DFT results

Experiment gives MgNb2O6 (Pbcn) a volume of 11.31 Å³/atom (diffraction). tetragonal MgNb$_{2}$O$_{6}$ [No. 136] was studied in MACE-MPA-0 (machine-learned potential), where its volume equals 12 Å³/atom.

In the lab, AlSb (F-43m) shows a volume of 28.86 Å³/atom (diffraction). hexagonal AlSb [No. 194] was studied in PET-MAD-S 1.6 (machine-learned potential), where its volume equals 23 Å³/atom.